1. Bi1 Br3 Cl3 Cs1 Hg1 [No. 1]: r2SCAN0 computed VBM–CBM gap 4.74 eV
2. BaNi2Si [R-3m]: GGA-PBEsol (remark: without LO-TO splitting) highest Γ-point phonon frequency 365 cm-1
3. yttrium hypocarbide electride [No. 166], -1.6% biaxial strain parallel to (0001): r²SCAN lowest zone-center optical phonon frequency (negative if imaginary) 132.7 cm-1
4. CuPt-ordered Ga2AsSb [R3m]: r²SCAN average volume per atom 25.8 Å3/atom
5. Al1 Cd2 [No. 65]: GGA-PBEsol average volume per atom 19.8 Å3/atom
6. tetragonal zirconium(II) hydride: r²SCAN average volume per atom 9.1 Å3/atom [measured: volume 9.25 Å³/atom (diffraction)]
7. Au1 Ni1 Pt4 [No. 123]: r2SCAN-L density of states within about 0.2 eV of the Fermi energy 0.973 states/eV per atom, spin polarization near the Fermi level -17.79 %, maximum spin magnetic moment on a single atom 0.943 Bohr magnetons
8. B1 Cl2 Cs1 O3 Zn2 [No. 155]: r2SCAN+D3(BJ) static dielectric constant κ 4.7
9. C1 Si1 Ta2 [No. 194]: MACE-MPA-0 (machine-learned potential) average volume per atom 13.7 Å3/atom
10. Pd1 Sn2 [No. 225], under uniaxial strain of +3% in the [001] direction: r²SCAN calculated density 8.332 g/cc, mean nearest-neighbour distance 2.814 Å, shortest bond length from Sn to its first coordination sphere 2.814 Å, maximum first-shell bond length around tin 2.814 Å, ⟨ε⊥⟩ -1.062 %
11. Bi1 Nb2 V1 [No. 123]: GGA-PBEsol computed VBM–CBM gap 0.00 eV
12. As2 Rb4 Zn1 [No. 166]: r²SCAN isotropic average of the lattice thermal conductivity tensor at 300 K 0.784 W/(m·K), 300 K lattice thermal conductivity (LTC) transverse to the c axis 0.863 W/(m·K), lattice thermal conductivity parallel to c (300 K) 0.627 W/(m·K), mean κ_lat of the monoisotopic crystal at T = 300 K 0.786 W/(m·K)
13. NaYO2 (sodium yttrium oxide) [No. 194], under uniaxial strain of +1% in the [11-20] direction: r²SCAN (remark: without LO-TO splitting) highest Γ-point phonon frequency 530 cm-1
14. Ag2 Ca1 Ga4 Y1 [No. 38]: AM05 density of states within about 0.2 eV of the Fermi energy 0.324 states/eV per atom
15. BeBiO3 [R3]: GGA-PBEsol lowest zone-center optical phonon frequency (negative if imaginary) 55.07 cm-1
16. TlGaSSe [R3m]: rVV10 average volume per atom 26.8 Å3/atom
17. Al3 Au2 Sc2 Zn1 [No. 115]: GGA-PBEsol K0 107 GPa
18. La1 Mn2 Os2 P4 Y1 [No. 21]: vdW-DF3-opt2 average volume per atom 15.8 Å3/atom
19. As1 Hf1 Y1 [No. 129]: r2SCAN-L average volume per atom 21.9 Å3/atom
20. Cu1 La1 S2 [No. 156]: MACE-MPA-0 (machine-learned potential) average volume per atom 23.2 Å3/atom [measured: Cu1 La1 S2 (P21/c): volume 20.70 Å³/atom (diffraction)]
21. InN [F-43m], +1% uniaxial strain along [110]: PET-MAD-S 1.6 (machine-learned potential) average volume per atom 15.6 Å3/atom [measured: unstrained InN (P63mc): volume 15.39 Å³/atom (diffraction)]
22. Ag1 Sc1 Y1 [No. 107]: SevenNet-l3i5 (machine-learned potential) lowest zone-center optical phonon frequency (negative if imaginary) 79.51 cm-1
23. ordered Mg0.5Hg0.5S [No. 12]: r2SCAN-L computed VBM–CBM gap 1.67 eV
24. Ni1 Rh2 Zn3 [No. 123]: GGA-PBEsol formation enthalpy -0.35 eV atom⁻¹
25. O1 Te3 Zn4 [No. 215]: r²SCAN lowest zone-center optical phonon frequency (negative if imaginary) 64.37 cm-1
26. Ca1 Ge2 Ru2 [No. 139]: r²SCAN density of states within about 0.2 eV of the Fermi energy 0.401 states/eV per atom, isotropically averaged Drude plasma energy 2.952 eV, bare in-plane plasma frequency ωp,ab 3.259 eV, unscreened plasma frequency along c 2.212 eV, orientation-averaged ρλ product 24.81 10⁻¹⁶ Ω m², basal-plane ρλ 20.66 10⁻¹⁶ Ω m²
27. ordered Cu3Al0.5Ga0.5 [No. 187]: r2SCAN+SOC formation enthalpy -0.15 eV atom⁻¹
28. Ag1 Al1 [No. 6]: GGA-PBEsol total EPC strength λ 0.339, electronic mean free path ℓ at 300 K 12.29 nm
29. Ca1 Ge2 O7 Zr1 [No. 5]: r²SCAN calculated density 4.368 g/cc, mean nearest-neighbour distance 1.823 Å, lattice constant a 7.002 Å, lattice constant b 8.817 Å, unit-cell parameter c 4.885 Å, angle between the a and c axes of the conventional cell 101.5 °
30. IrB (iridium monoboride) [No. 187]: HSE lowest zone-center optical phonon frequency (negative if imaginary) 404.5 cm-1
31. Al2 Mg1 O6 Ti1 [No. 146]: rigid-ion Morse (force field) (remark: without LO-TO splitting) highest Γ-point phonon frequency 851 cm-1
32. Cl3 H3 S3 Ti1 Zr2 [No. 8]: optPBE-vdW reciprocal of the direction-averaged inverse hole effective mass 0.969 mₑ